C8H10Cl2O4Pb2 (P21/c): calculated and measured properties

Volume. Calculations give 10.87 Å³/atom with r2SCAN+rVV10. In the lab it is 11.29 Å³/atom (296 K, diffraction).